Computed values

rhombohedral LiBS2 [R3m]; DFT-PBE (remark: doubtful: the cell is unstable against strain in DFT); elastic constant C11 65.90 GPa; elastic constant C12 97.39 GPa; elastic constant C13 19.52 GPa; elastic constant C33 113.6 GPa; elastic constant C44 12.12 GPa
trigonal MnNiPI [P3m1]; PET-OMat-S (machine-learned potential); elastic constant C11 66.91 GPa; elastic constant C12 40.59 GPa; elastic constant C13 7.03 GPa; elastic constant C33 61.37 GPa; elastic constant C44 -60.42 GPa
cubic OsNi2Si [Fm-3m], on the lattice of MnNi2Si; SevenNet-l3i5 (machine-learned potential); elastic constant C11 185.8 GPa; elastic constant C12 290.6 GPa; elastic constant C44 -169.9 GPa
Nb [Fm-3m]; DFT (LDA) (remark: doubtful: the cell is unstable against strain in DFT); elastic constant C11 -31.23 GPa; elastic constant C12 291.7 GPa; elastic constant C44 -76.24 GPa
tetragonal ordered Cd0.5Hg0.5Cl2 [P-4m2]; PBE+D3(BJ) (remark: doubtful: the cell is unstable against strain in DFT); elastic constant C11 40.69 GPa; elastic constant C12 36.45 GPa; elastic constant C13 22.18 GPa; elastic constant C33 15.47 GPa; elastic constant C44 -23.91 GPa
cubic AgCu2Ni [F-43m]; SevenNet-0 (machine-learned potential); elastic constant C11 119.9 GPa; elastic constant C12 138.9 GPa; elastic constant C44 50.82 GPa
cubic AgI [Pm-3m]; DFT-PBEsol (remark: doubtful: the cell is unstable against strain in DFT); elastic constant C11 83.40 GPa; elastic constant C12 25.44 GPa; elastic constant C44 -22.38 GPa
K2CuMnF6 [Fm-3m]; MACE-MPA-0 (machine-learned potential); elastic constant C11 -184.2 GPa; elastic constant C12 184.5 GPa; elastic constant C44 27.65 GPa
Ta2C [Fd-3m]; DFT-PBEsol (remark: doubtful: the cell is unstable against strain in DFT); elastic constant C11 201.9 GPa; elastic constant C12 284.9 GPa; elastic constant C44 41.02 GPa
BaZnF4 [R-3m]; DFT-PBEsol (remark: doubtful: the cell is unstable against strain in DFT); elastic constant C11 48.98 GPa; elastic constant C12 104.5 GPa; elastic constant C13 69.43 GPa; elastic constant C33 102.0 GPa; elastic constant C44 35.34 GPa
Ni2ReSn [Fm-3m]; DFT (LDA) (remark: doubtful: the cell is unstable against strain in DFT); elastic constant C11 242.8 GPa; elastic constant C12 274.4 GPa; elastic constant C44 102.9 GPa
cubic LiAg2Bi [Fm-3m]; SevenNet-l3i5 (machine-learned potential); elastic constant C11 44.73 GPa; elastic constant C12 55.89 GPa; elastic constant C44 4.09 GPa
fcc Ag; DFT-PBE (remark: doubtful); elastic constant C11 110.5 GPa; elastic constant C12 80.88 GPa; Poisson's ratio (Hill average) 0.362; longitudinal speed of sound in a polycrystal 3.562 km/s [experimental value: C11 124 GPa (single crystal, 300 K), C12 93.7 GPa (single crystal, 298 K), Poisson's ratio 0.369, longitudinal speed of sound 3.71 km/s (polycrystal)]
cubic Hf3Sn [Fm-3m]; DFT-r2SCAN (remark: doubtful: the cell is unstable against strain in DFT); elastic constant C11 90.55 GPa; elastic constant C12 128.4 GPa; elastic constant C44 59.31 GPa
trigonal PbCd2SSe2 [P-3m1]; WC; elastic constant C11 107.1 GPa; elastic constant C12 48.42 GPa; elastic constant C33 104.5 GPa
ZnSnO2 [P4mm]; rev-vdW-DF2; elastic constant C11 92.20 GPa; elastic constant C12 84.88 GPa; elastic constant C13 7.91 GPa; elastic constant C33 17.23 GPa; elastic constant C44 -4.76 GPa